{"formula": "Sn₂BiSb₃Te₈", "sg": "Pm", "case": "freestanding sheet, N = 2 layers", "xc": "rev-vdW-DF2", "ionization energy [eV]": 4.91}
{"formula": "Li8SeS3", "sg": "Pm-3m", "xc": "GGA-PBE", "volume [Å³/atom]": 16.2}
{"formula": "FeCo₂", "sg": "P-6m2", "case": "(11-20) surface, 7.3 Å thick film", "xc": "r²SCAN", "remark": "doubtful: the cells may differ in a second way, such as a distortion that only some of them made, so their differences needn't come from the stated change", "density of states within about 0.2 eV of the Fermi level [states/eV per atom]": 0.682, "spin polarisation near the Fermi level [%]": -56.18}
{"formula": "AuAlC₂N₄", "sg": "C2/m", "xc": "GGA-PBE", "lattice constant a [Å]": 9.773, "lattice constant b [Å]": 3.162, "lattice constant c [Å]": 6.399, "β of the conventional cell [°]": 93.78}
{"formula": "TaW₂", "sg": "Fmmm", "case": "(001) surface, 20.2 Å thick film", "xc": "GGA-PBE", "remark": "doubtful: it includes the strain energy of another functional's geometry", "surface energy [J/m2]": 3.13}
{"formula": "TiVMo₆N₈", "sg": "P-3m1", "xc": "WC", "density of states within about 0.4 eV of the Fermi level [states/eV per atom]": 0.467}
{"formula": "Ga3AlAs4", "sg": "Cm", "case": "(010) surface, 10.2 Å film", "xc": "PBE+D3(BJ)", "electron affinity [eV]": 4.03}
{"formula": "LuAsO4", "sg": "I41/amd", "xc": "GGA-PBEsol", "lattice constant a [Å]": 6.956, "lattice constant c [Å]": 6.222, "measured": "a = 6.949, c = 6.227 Å (zircon)"}
{"formula": "Hf₃ScGa₂Al₂", "sg": "C2/m", "xc": "GGA-PBE", "formation energy [eV/atom]": -0.38}
{"formula": "tetragonal PbTiO₃", "sg": "P4mm", "case": "neutral Ti interstitial, periodic cell with 30 atoms", "xc": "GGA-PBEsol", "largest shift of a host atom [Å]": 0.867}
{"formula": "FeSi-type RuSi", "xc": "HSE", "remark": "doubtful: the step to a band edge, which was taken from another method's bands, may not hold here", "calculated smallest direct gap [eV]": 0.737, "measured": "band gap 0.31 eV (activated resistivity)"}
{"formula": "8H-ZnS", "case": "Cl atom occupying a S lattice site (site 1 of 4), 1 in every 24 substituted", "xc": "SevenNet-0 (machine-learned potential)", "substitution energy [eV]": 0.17}
{"formula": "HfTiN", "sg": "Cmmm", "case": "(100) surface, 6.9 Å thick film", "xc": "GGA-PBEsol", "density of states within about 0.2 eV of the Fermi level [states/eV per atom]": 0.706}
{"formula": "Pa₃Sb₄", "sg": "I-43d", "case": "La atom occupying a Pa lattice site, 1 in every 12 substituted", "xc": "r²SCAN", "lattice constant a [Å]": 9.185, "mean distance from the doped site to its 8 nearest neighbours [Å]": 3.254, "change in volume per atom [%]": 1.336}
{"formula": "GeSi₅", "sg": "P-1", "case": "neutral Si vacancy defect (site 5 of 5), periodic cell with 24 atoms", "xc": "GGA-PBE", "remark": "doubtful: the cell, or its vacuum, may be too small for this result", "mean outward shift of the defect site's first shell of neighbours [Å]": 0.202, "largest shift of a host atom [Å]": 0.835}
{"formula": "HfTiZr2O8", "sg": "I-42m", "xc": "GGA-PBEsol", "lattice constant a [Å]": 5.014, "lattice constant c [Å]": 10.34}
{"formula": "Ba2Sr2Hf3ZrO12", "sg": "P4mm", "xc": "GGA-PBE", "mean electron effective mass [m_e]": 0.48}
{"formula": "Ba2CuHgS4", "sg": "P4/mmm", "case": "neutral Cu vacancy, 32-atom cell, from the pure elements", "xc": "r²SCAN", "formation energy [eV]": 0.91}
{"formula": "MoAlB MAB phase", "case": "Pb atom occupying an Al lattice site, 1 in every 10 substituted", "xc": "GGA-PBEsol", "lattice constant a [Å]": 3.209, "lattice constant b [Å]": 14.13, "lattice constant c [Å]": 3.120, "mean distance from the doped site to its nearest neighbour [Å]": 2.549, "change in volume per atom [%]": 2.652}
{"formula": "Cu2ZnSnS4", "sg": "I-4", "xc": "rev-vdW-DF2", "formation energy [eV/atom]": -0.54, "measured": "formation enthalpy -467.6 kJ/mol, or -0.6058 eV/atom"}
{"formula": "Mg₅Al₃", "sg": "Amm2", "case": "Zn atom occupying an Al lattice site (site 2 of 3), 1 in every 24 substituted", "xc": "r²SCAN", "density of states within about 0.4 eV of the Fermi level [states/eV per atom]": 0.403}
{"formula": "wurtzite InN", "sg": "P6₃mc", "case": "(10-10) surface, 6.1 Å thick film", "xc": "SevenNet-0 (machine-learned potential)", "surface energy [J/m2]": 1.06}
{"formula": "CuAgBr₂", "sg": "R3m", "case": "(11-20) surface, 8.1 Å thick film", "xc": "GGA-PBEsol", "ionization energy [eV]": 5.43}
{"formula": "InGaAlAs₃", "sg": "Imm2", "case": "(100) surface, 10.3 Å thick film", "xc": "PBEsol+D3", "ionization energy [eV]": 4.97}
{"formula": "W₂TeSSe₂", "sg": "Pm", "xc": "GW (G₀W₀@PBE)", "calculated band gap [eV]": 1.15}
{"formula": "PdSeS", "sg": "P21/c", "case": "(010) surface, 11.5 Å film", "xc": "HSE", "ionization energy [eV]": 5.07}
{"formula": "InGaSc₂O₆", "sg": "Cm", "xc": "SevenNet-0 (machine-learned potential)", "formation energy [eV/atom]": -2.60}
{"formula": "MgGe₂O₅", "sg": "Cmcm", "xc": "SevenNet-l3i5 (machine-learned potential)", "shear modulus (Hill average) [GPa]": 72.94, "Young's modulus (Hill average) [GPa]": 189.8, "Poisson's ratio (Hill average)": 0.301, "longitudinal speed of sound in a polycrystal [km/s]": 7.395, "transverse speed of sound in a polycrystal [km/s]": 3.947, "elastic Debye temperature [K]": 589.1}
{"formula": "LiMg₂Sn", "sg": "Cm", "xc": "LDA", "density of states within about 0.2 eV of the Fermi level [states/eV per atom]": 0.331, "mean Fermi velocity [10⁵ m/s]": 8.956}
{"formula": "LaNbO4", "sg": "I41/a", "case": "(001) surface, 8.6 Å film", "xc": "GGA-PBEsol", "ionization energy [eV]": 6.89}
{"formula": "SnSi₅C₄Ge₂", "sg": "P3m1", "case": "neutral Si-on-Ge antisite defect (3-fold site), relative to the pure elements, supercell of 48 atoms", "xc": "GGA-PBE", "formation energy [eV]": -0.31}
{"formula": "Cu₂Al₃", "sg": "I4/mmm", "case": "Si atom occupying an Al lattice site (next to 8 Al and 4 Cu), 1 in every 15 substituted", "xc": "r²SCAN", "lattice constant a [Å]": 2.731, "lattice constant c [Å]": 18.36, "mean distance from the doped site to its 12 nearest neighbours [Å]": 2.749, "change in volume per atom [%]": -0.488}